[evGW0@r2SCAN] ScNaS₂ [No. 164]: calculated E_gap = 3.82 eV
[r2SCAN] NbHfZrN₃ [No. 156], -2.25% equibiaxial strain in (0001): V/N = 11.2 Å^3/atom
[PET-OMat-S (machine-learned potential)] rhombohedral perovskite potassium niobate, +1% equibiaxial strain in (11-20): total energy per atom referenced to zero strain = 1.616 meV atom⁻¹, mean in-plane stress (negative in compression) = 1.841 GPa
[PBEsol] BaZn2GaSn [I4mm] (remark: without LO-TO splitting): highest-frequency Γ mode without LO–TO splitting = 170 cm⁻¹
[SevenNet-l3i5 (machine-learned potential)] GaGeSb [P-3m1]: isotropic shear modulus μ (Hill approximation) = 16.11 GPa, VRH-averaged elastic modulus E = 42.77 GPa, C11 = 65.14 GPa, C12 = 32.10 GPa, C13 = 29.77 GPa, C33 = 59.20 GPa
[MACE-MPA-0 (machine-learned potential)] Ga₂InAs₂Sb [No. 8]: V/N = 27.9 Å^3/atom
[r2SCAN] ordered Sn₀.₂₅Si₀.₇₅ [No. 63], -1% equibiaxial strain in (001): calculated E_gap = 0.00 eV
[SevenNet-0 (machine-learned potential)] AlGa₇N₅As₃ [No. 156]: B0 = 68 GPa
[GFN1-xTB (tight binding)] CuIr₇ [No. 225]: polycrystalline P-wave velocity = 4.022 km s⁻¹, speed of sound (shear waves, polycrystal) = 2.188 km s⁻¹, Debye temperature from elastic wave velocities = 294.7 K
[PBEsol] AlHg₂CuTe₄ [No. 82]: V/N = 30.4 Å^3/atom
[MACE-MPA-0 (machine-learned potential)] CrK₂O₂ [No. 164]: V/N = 21.2 Å^3/atom
[r2SCAN] ZnAs2 [I4122], on the lattice of CdAs2: mean distance to the closest neighbouring atom = 2.549 Å, ⟨dNN⟩ (Zn site, 4-fold coordination) = 2.722 Å
[PBEsol] In₂Au₂Sb [No. 164], uniaxial strain ∥ [11-20]: -4.5%: average DOS within approximately ±0.2 eV of the Fermi level = 0.391 states/eV per atom
[r2SCAN] Zr₆MoTi₂N₃ [No. 12], uniaxial strain ∥ [010]: -3%: a = 5.279 Å, unit-cell parameter b = 9.776 Å, lattice constant c = 7.821 Å, mass per unit volume = 6.494 g/cc, mean distance to the closest neighbouring atom = 2.127 Å, shortest bond length from Mo to its first coordination sphere = 2.077 Å
[MS1] Au₃Pt₂Y [No. 44] (remark: doubtful: it includes the strain energy of another functional's geometry): enthalpy of formation = -0.66 eV atom⁻¹
[LDA (VWN)] In₄Pt₃ [No. 65]: average DOS within approximately ±0.2 eV of the Fermi level = 0.281 states/eV per atom
[HSE06] IrSi2 [Cmce] (remark: without LO-TO splitting): highest-frequency Γ mode without LO–TO splitting = 483 cm⁻¹
[PBEsol] Al₂GaN₃ [No. 44]: min. optical phonon freq. at Γ (imag. as negative) = 211.2 cm⁻¹, directionally averaged lattice thermal conductivity κL at room temperature = 104.5 W/(m·K), κl,avg (300 K, no isotope scattering) = 109.4 W/(m·K)
[r2SCAN] Cu₃Pd [No. 139]: average DOS within approximately ±0.2 eV of the Fermi level = 0.315 states/eV per atom, ⟨vF⟩ = 8.347 10⁵ m/s, orientationally averaged unscreened plasma frequency = 7.260 eV, in-plane Drude plasma frequency = 7.032 eV, bare c-axis plasma frequency ωp,c = 7.696 eV, direction-averaged resistivity scaling figure of merit (ρ0λ) = 8.693 10⁻¹⁶ Ω m²
[LDA] HfSnS4 [P-3m1], +1% biaxial strain in the (0001) plane: calculated min. direct gap = 1.500 eV
[rVV10] TaOBr₂I [No. 12]: directional harmonic mean hole mass ⟨1/mh*⟩⁻¹ = 1.414 m0, isotropic shear modulus μ (Hill approximation) = 17.14 GPa, VRH-averaged elastic modulus E = 42.96 GPa, highest Γ-point phonon frequency of the simulation cell = 423.8 cm⁻¹, ν_VRH = 0.253
[r2SCAN] Sn₃FeRe₂ [No. 65] (remark: doubtful): isotropic shear modulus μ (Hill approximation) = 65.93 GPa, VRH-averaged elastic modulus E = 171.1 GPa, ν_VRH = 0.297, polycrystalline P-wave velocity = 4.564 km s⁻¹, speed of sound (shear waves, polycrystal) = 2.451 km s⁻¹, Debye temperature from elastic wave velocities = 301.3 K
[SevenNet-l3i5 (machine-learned potential)] CrP (chromium phosphide) [No. 63]: enthalpy of formation = -0.39 eV atom⁻¹ [experimental value: CrP (Pnma): formation enthalpy = -124.2 kJ/mol (298.15 K, chemical vapour transport equilibria)]
[HSE06] Ag₈SF₆ [No. 148]: min. optical phonon freq. at Γ (imag. as negative) = 29.33 cm⁻¹
[PBEsol+D3(BJ)] SiC [Cmmm], +0.8% biaxial strain in the (001) plane: total energy per atom referenced to zero strain = 1.548 meV atom⁻¹, mean in-plane stress (negative in compression) = 2.215 GPa
[MACE-MPA-0+D3(BJ) (machine-learned potential)] Al₂S₃ (aluminum sulfide) [No. 12], -3% (001) biaxial strain, out-of-plane dimension fixed (remark: without LO-TO splitting): highest-frequency Γ mode without LO–TO splitting = 562 cm⁻¹
[PBEsol+D3(BJ)] ordered BaSi₀.₅Ge₀.₅ [No. 38] (remark: doubtful): ⟨vF⟩ = 2.930 10⁵ m/s
[M08-HX] AlNbO₄ (aluminum niobate) [No. 119], +2% (001) biaxial strain, out-of-plane dimension fixed: calculated E_gap = 6.21 eV
[PBEsol+SOC] Ag₃Cu [No. 221]: V/N = 15.4 Å^3/atom
[r2SCAN] AlSiCN [P3m1], at 2 GPa: volume strain εV = -0.900 %
[MS0] Al₂GaBP₄ [No. 25], under 1.5 GPa: calculated E_gap = 1.57 eV
[MS2] ScCo2In [Fm-3m]: V/N = 14.5 Å^3/atom